Calculated properties

PET-MAD-S 1.6+D3(BJ) (machine-learned potential) run on α-cristobalite SiO2, +1.2% strain applied along the [100] axis finished: volume = 13.9 Å^3/atom; vs observed: unstrained SiO2 (P41212): volume = 14.27 Å³/atom (diffraction)
optB86b-vdW run on FePtPdNi (Pmmm, orthorhombic) finished: density of states within about 0.2 eV of the Fermi energy = 0.922 states/eV per atom, ⟨vF⟩ = 2.851 10⁵ m/s, spin polarization near the Fermi level = -59.61 %, largest on-site spin moment = 3.153 Bohr magnetons
CHGNet 0.3.0 (machine-learned potential) run on BaFe2S3 (Cmcm, orthorhombic), +1.5% [100]/[001] shear strain finished: elastic strain energy = 0.158 meV per atom, shear stress component = 0.165 GPa
vdW-DF-C09 run on Sr2SeSO2 (Pm, monoclinic) (remark: doubtful: it includes the strain energy of another functional's geometry) finished: energy relative to the ordered R3m structure = -29.76 meV per atom
DFT-PBEsol run on Na6MnCl8 (Fm-3m, cubic), -3% strain applied along the [110] axis (remark: doubtful) finished: effective mass of electrons = 7.04 m_0
DFT-r2SCAN run on rock-salt InSb (Fm-3m) finished: cell length a = 6.088 Å, theoretical density = 6.964 g/cm3, average nearest-neighbor distance = 3.044 Å, shortest In nearest-neighbour distance = 3.044 Å, maximum first-shell In–neighbour separation r_max = 3.044 Å; vs observed: InSb (cubic, F-43m): density = 5.775 g/cm³ (300 K)
GFN1-xTB (tight binding) run on NbPtS4 (P2/m), at 1 GPa finished: volume = 16.0 Å^3/atom
DFT-PBE run on Ga3Al2As3Sb2 (I-4m2, tetragonal), external pressure of 3 GPa (remark: without LO-TO splitting) finished: highest phonon wavenumber at q = 0 (without LO–TO splitting) = 366 cm-1
WC run on Li4ZnCd3As4 (P-43m, cubic), external pressure of 2 GPa finished: volume = 18.8 Å^3/atom
PET-OMat-S (machine-learned potential) run on 3R-CaSi2 (R-3m, rhombohedral), biaxially strained by -2.4% in the (0001) plane finished: softest optical mode frequency at q = 0 (negative if unstable) = 156.2 cm-1
DFT (LDA) run on RhNiCu (I4mm, tetragonal), biaxially strained by +2% in the (001) plane finished: density of states within about 0.2 eV of the Fermi energy = 1.630 states/eV per atom, ⟨vF⟩ = 2.279 10⁵ m/s, spin polarization near the Fermi level = -20.48 %, largest on-site spin moment = 0.467 Bohr magnetons
DFT-PBEsol run on HfPtSi (Pnma, orthorhombic), +1.5% strain applied along the [001] axis finished: maximum first-shell Si–neighbour separation r_max = 2.820 Å, average Poisson strain = -0.446 %